Calculated properties

According to DFT-LDA, CeAg2Ga2 in I4/mmm has a magnetization M of 0.13 Bohr magnetons per atom.
At the PBE+U level, LiVF5 in C2/c, no. 15 shows an a-axis lattice constant of 8.075 Å, a b lattice parameter of 7.220 Å, a lattice parameter c of 7.614 Å and a conventional-cell β of 118.5 °.
At the PBE0@PBE level, fluoroperovskite CsCaF3 shows a computed energy gap of 10.21 eV.
At the PBE0 level, wurtzite InSb in P6_3mc, no. 186 shows a computed energy gap of 1.22 eV. Experimentally, InSb (zincblende, F-43m) has a band gap of 0.17 eV (300 K).
At the PBE+U level, CoOsO4 in C2/m, no. 12 shows a magnetization M of 0.44 Bohr magnetons per atom.
According to PBE+U, CuScO2 in P3m1, no. 156 (in the CuGaO2 lattice) has a computed direct band gap of 0.653 eV. Experiment gives unstrained CuScO2 (3-layer polytype, R-3m) an optical gap of 3.88 eV (powder, UV-vis absorption spectra).
According to PET-MAD-S 1.6 (machine-learned potential), ordered LiCl0.5I0.5 in R-3m, no. 166 (-3.6% biaxial strain in (10-10), no Poisson relaxation) has a strain-induced change in total energy of 13.77 meV per atom and an average in-plane normal stress (+ tensile, − compressive) of -3.145 GPa.
At the MACE-MPA-0 (machine-learned potential) level, Hf2TiNb2N5 in Immm (+0.75% biaxial strain in the (010) plane) shows a V/N of 11.1 Å3/atom.
At the DFT (PBE) level, Ba2FeTaO6 in P4/mmm (+1.5% biaxial strain in the (001) plane) (remark: not the ground state) shows a magnetization M of 0.43 Bohr magnetons per atom.
According to GFN1-xTB (tight binding), MgAg6Cl8 in Fm-3m has a bulk modulus K of 56 GPa.
At the GFN1-xTB (tight binding) level, ordered In0.4Ga0.2Al0.4P in Cm, no. 8 (+1.5% (100) biaxial strain) shows a strain-induced change in total energy of 4.044 meV per atom and an average in-plane normal stress (+ tensile, − compressive) of 1.821 GPa.
At the SevenNet-l3i5 (machine-learned potential) level, Pb3ZrTi2O9 in P4mm shows a V/N of 14.5 Å3/atom.
At the DFT (PBE) level, VAl in P4/mmm, no. 123 shows a V/N of 14.3 Å3/atom.
According to DFT (PBE), orthorhombic TiNiSi in Pnma, no. 62 has an electronic density of states near the Fermi level (within about 0.4 eV) of 0.526 states/eV per atom.
According to WC, matlockite-type SrFBr in P4/nmm, no. 129 has an electron effective mass of 0.51 m_e.
At the SevenNet-0 (machine-learned potential) level, WPtNi in Imm2, no. 44 ([001]–[100] shear strain: +3.6%) shows a strain-induced change in total energy of 1.285 meV per atom and a stress in shear of 0.850 GPa.